In₂Ga₂N₃As (Pmm2), biaxial ε∥ = +2.4%, (010) plane / DFT-r2SCAN / theoretical VBM–CBM gap 0.0 eV
Ta6C3N (R3) / DFT-r2SCAN / bulk resistivity at room temperature 80 micro-ohm cm
CsRbZn₂P₂ (P3̄m1) / PET-OMat-S (machine-learned potential) / elastic stiffness c44 11.33 GPa / isotropic Poisson ratio (VRH) 0.239 / longitudinal sound speed in the polycrystalline material 3.898 km/s / transverse elastic wave velocity in the polycrystal 2.283 km/s / ΘD (elastic) 247.9 K
GaAl₃N₃P (Cm) / DFT-r2SCAN / frequency of the lowest Γ-point optical mode (negative values denote imaginary frequencies) 148.3 cm⁻¹
TaTe4 (P4/mcc), +1.6% uniaxial strain along [001], other dimensions held / TASK / theoretical VBM–CBM gap 0.0 eV [measured: unstrained TaTe4 (P4/mcc): band gap = 0 eV (metallic, no gap)]
Ru₂GaAl (Fm3̄m), fixed Co₂GaAl cell / PET-OMAD-S (machine-learned potential) (remark: without LO-TO splitting) / highest-frequency Γ mode without LO–TO splitting 426 cm⁻¹
magnesium thioaluminate (P4̄2m) / AM05 / average high-frequency dielectric constant 4.523 / isotropically averaged refractive index n(λ → ∞) 2.127 / Δn (ne − no) -0.088
MgS₂ (R3̄m) / DFT (LDA) / volume per atom 20 Å³ per atom
Ga₄NP₂Sb (R3m) / DFT-r2SCAN / mass density 4.970 g cm⁻³ / ⟨dNN⟩ 2.248 Å / lattice constant a 3.811 Å / unit-cell parameter c 37.97 Å / avg. NN distance at the Sb site (4 neighbors) 2.572 Å
La₃Y₃Zn₃Mg₂Al (Imm2) / MACE-MPA-0 (machine-learned potential) / volume per atom 26 Å³ per atom
RbHgBiBr5Cl (P1) / DFT (LDA) / theoretical VBM–CBM gap 2.4 eV
Y₃InN (Pm3̄m) / DFT-r2SCAN / formation enthalpy -1.2 eV atom⁻¹